Calculated properties

[PBE+D3] Al2SeS (P-6m2), P-6m2 order with 0% unlike pairs (remark: doubtful: it includes the strain energy of another functional's geometry): ΔH_f = -0.8 eV/atom
[revTPSS] tetragonal ZnSnO2 (P4mm, No. 99), 4 GPa: calculated E_g^dir = 0.999 eV
[DFT (PBEsol)] orthorhombic Re2V2TaSc (Imm2, No. 44), 4 GPa: N(E) within ~0.2 eV of E_F = 0.453 states/eV per atom
[rVV10] tetragonal Sn3MgO4 (P4mm, No. 99): V/N = 18 Å³/atom
[DFT (PBE)] NiSi (Pmmn): V/N = 12 Å³/atom [measured: NiSi (Pnma): volume 12.15 Å³/atom (diffraction)]
[PET-OMat-S (machine-learned potential)] orthorhombic CrMn2Cs3F12 (Amm2, No. 38): bulk modulus B_0 = 27 GPa
[DFT-LDA] trigonal Te, 6 GPa: V/N = 28 Å³/atom [measured: Te (P3121) at ambient pressure: volume 33.94 Å³/atom (diffraction)]
[MACE-MPA-0 (machine-learned potential)] tetragonal Ta3CaBa2O9 (P4/mmm, No. 123): bulk modulus B_0 = 170 GPa
[DFT (PBEsol)] Co3NiSi8 (Cmmm), -4.5% biaxial strain in the (001) plane: V/N = 12 Å³/atom
[SevenNet-l3i5 (machine-learned potential)] Al3NAs2 (I-4m2) (remark: doubtful: it relaxed to a cell whose proportions differ from the given one's by over 8%): isotropic shear modulus μ (Hill approximation) = 30.94 GPa, E_VRH = 82.49 GPa, single-crystal elastic constant C11 = 126.4 GPa, single-crystal elastic constant C12 = 48.07 GPa, single-crystal elastic constant C13 = 70.09 GPa, single-crystal elastic constant C33 = 111.3 GPa
[r2SCAN meta-GGA] tetragonal TiZrBa2O6 (P4/mmm, No. 123), uniaxial [001] strain of -1%: average transverse strain = 0.235 %
[DFT (PBEsol)] KNbO3 (Pm-3m): ΔH_f = -2.6 eV/atom [measured: KNbO3 (orthorhombic perovskite, Amm2): formation enthalpy -1336 kJ/mol (powder, 298 K, oxide melt solution calorimetry with thermochemical cycle)]
[r2SCAN meta-GGA] cubic BaTiO3 (Pm-3m): calculated E_g^dir = 2.314 eV [measured: band gap 3.41 eV (thermal gap from high-temperature equilibrium conductivity (above 600 C), conductivity minimum vs PO2)]
[GW (G₀W₀@PBE)] trigonal ordered In0.5Al0.5P (P3m1, No. 156): calculated E_g^dir = 2.196 eV [measured: In0.5Al0.5P (alloy, F-43m): smallest direct gap 2.69 eV (film, 5 K)]
[DFT-LDA] cubic LiGa3 (Pm-3m, No. 221), -2.4% equibiaxial strain in (111), other strain components zero: N(E) within ~0.2 eV of E_F = 0.308 states/eV per atom, strain-induced change in total energy = 7.607 meV/atom, average in-plane stress (tensile positive) = -3.511 GPa
[DFT (PBE)] tetragonal AlGa2P3 (I-4m2, No. 119), -2.4% equibiaxial strain in (001), other strain components zero: average nearest-neighbour interatomic distance = 2.345 Å, smallest first-neighbour distance of phosphorus = 2.344 Å, longest center-to-vertex distance in the P coordination polyhedron = 2.348 Å
[PBE+D3(BJ)] monoclinic SnW3S6Se2 (Pm, No. 6), +3% equibiaxial strain in (001), other strain components zero: N(E) within ~0.4 eV of E_F = 0.185 states/eV per atom, strain-induced change in total energy = 22.48 meV/atom, average in-plane stress (tensile positive) = 5.941 GPa
[PET-OMat-S (machine-learned potential)] monoclinic Al6NbHf (C2/m, No. 12) (remark: without LO-TO splitting): ω_max(Γ) = 341 cm-1
[DFT (PBEsol)] orthorhombic MoW2Si6 (C222, No. 21), under biaxial strain of -1.2% in the (100) plane: V/N = 13 Å³/atom
[SevenNet-l3i5 (machine-learned potential)] rhombohedral VTi4CN4 (R3m, No. 160): bulk modulus B_0 = 279 GPa
[r2SCAN meta-GGA] YPtBi (F-43m): lowest zone-centre optic mode frequency (negative when imaginary) = 111.8 cm-1
[PBEsol+D3] KRbInLiCl6 (F-43m): effective mass of electrons = 0.47 m_0
[DFT (PBE)] stishovite (SiO2) (P42/mnm), +2.25% shear strain between [001] and [110] (remark: doubtful: the differences between the cells may be largely numerical noise or rounding): directional harmonic mean hole mass ⟨1/m_h*⟩⁻¹ = 1.281 m_0
[PET-MAD-S 1.6 (machine-learned potential)] wurtzite InAs (P63mc): V/N = 28 Å³/atom [measured: InAs (F-43m): volume 27.79 Å³/atom (diffraction)]